Task: estimate the r²SCAN result for rhombohedral Ho$_{2}$Ag$_{3}$Cd$_{2}$Al (R-3m).
Answer: V/N 20 Å3/atom

Task: estimate the rev-vdW-DF2 result for monoclinic PdBrCl (P2$_{1}$).
Answer: V/N 24 Å3/atom

Q: What does r²SCAN give for SrCu4P2 (R-3m)?
A: The V/N is 16 Å3/atom.

Task: estimate the r²SCAN+rVV10 result for orthorhombic CsGeI$_{3}$ (Pmn2$_{1}$).
Answer: V/N 42 Å3/atom
In experiments on CsGeI3 (R3m), the volume is 42.79 Å³/atom (293 K, diffraction).

Task: estimate the r²SCAN result for TlSb(AsO4)2 (P-3).
Answer: V/N 16 Å3/atom

Task: estimate the r²SCAN+rVV10 result for tetragonal CsBrF (I4/mmm).
Answer: V/N 30 Å3/atom

Task: estimate the r²SCAN result for orthorhombic NdReOsB$_{2}$ (F222).
Answer: V/N 15 Å3/atom

Task: estimate the r²SCAN+rVV10 result for orthorhombic TlZnCrO$_{4}$(OH) (Pnma).
Answer: V/N 12 Å3/atom